At the EAM (force field) level, PtAg8 (I4/mmm) (remark: without LO-TO splitting) shows a highest phonon wavenumber at q = 0 (without LO–TO splitting) of 164 cm^-1.
Measurements on TiO2 (rutile, P42/mnm) at ambient pressure find a highest zone-centre phonon of 826 cm⁻¹ (Raman). According to HSE06, ramsdellite TiO2 (Pnma) (at 5 GPa) (remark: without LO-TO splitting) has a highest phonon wavenumber at q = 0 (without LO–TO splitting) of 911 cm^-1.
According to PBEsol, GaAlN2 (R-3m) (at 6 GPa) (remark: without LO-TO splitting) has a highest phonon wavenumber at q = 0 (without LO–TO splitting) of 705 cm^-1.
At the PBEsol level, InGa5Sb6 (indium gallium antimonide) (R3) ((0001) in-plane biaxial strain of +2%) (remark: without LO-TO splitting) shows a highest phonon wavenumber at q = 0 (without LO–TO splitting) of 206 cm^-1.
According to PBEsol, intermetallic CoCu (Amm2) (remark: without LO-TO splitting) has a highest phonon wavenumber at q = 0 (without LO–TO splitting) of 287 cm^-1.
At the PBEsol level, Hf3C2N (P-3m1) (shear strain of +1.8% between the [0001] and [1-100] directions) (remark: without LO-TO splitting) shows a highest phonon wavenumber at q = 0 (without LO–TO splitting) of 661 cm^-1.
At the r2SCAN level, BiMg2SbO6 (R-3) (remark: without LO-TO splitting) shows a highest phonon wavenumber at q = 0 (without LO–TO splitting) of 664 cm^-1.
According to r2SCAN+D3(BJ), Y2TeH4 (R-3m) (remark: without LO-TO splitting) has a highest phonon wavenumber at q = 0 (without LO–TO splitting) of 1156 cm^-1.
At the HSE06 level, intermetallic Pd7Cd (Fm-3m) (+2.4% strain applied along the [110] axis) (remark: without LO-TO splitting) shows a highest phonon wavenumber at q = 0 (without LO–TO splitting) of 218 cm^-1.
According to HSE12s, SrAlN (strontium aluminum nitride) (P4/nmm) (remark: without LO-TO splitting) has a highest phonon wavenumber at q = 0 (without LO–TO splitting) of 841 cm^-1.
Measurements on CdS (F-43m) find a highest zone-centre phonon of 246 cm⁻¹ (film, 4.1 nm, 100 K, in situ resonant Raman). According to HISS, rock-salt CdS (Fm-3m) (+1% biaxial strain in the (110) plane) (remark: without LO-TO splitting) has a highest phonon wavenumber at q = 0 (without LO–TO splitting) of 128 cm^-1.
At the PBEsol level, Y2BiO2 (yttrium bismuth oxide) (I4/mmm) ((100) in-plane biaxial strain of -1.2%) (remark: without LO-TO splitting) shows a highest phonon wavenumber at q = 0 (without LO–TO splitting) of 540 cm^-1.
At the LDA level, GaSCl (P21/m) (remark: without LO-TO splitting) shows a highest phonon wavenumber at q = 0 (without LO–TO splitting) of 452 cm^-1.
According to PBEsol, cobalt diantimonide (I4/mcm) (remark: without LO-TO splitting) has a highest phonon wavenumber at q = 0 (without LO–TO splitting) of 168 cm^-1.
According to PBEsol, TiSi2C3 (P3m1) (remark: without LO-TO splitting) has a highest phonon wavenumber at q = 0 (without LO–TO splitting) of 872 cm^-1.
As measured, unstrained SrO2 (I4/mmm) has a highest zone-centre phonon of 865 cm⁻¹ (powder, Raman). According to PBEsol, strontium peroxide (Cmcm) (under biaxial strain of +2% in the (001) plane, other dimensions fixed) (remark: without LO-TO splitting) has a highest phonon wavenumber at q = 0 (without LO–TO splitting) of 880 cm^-1.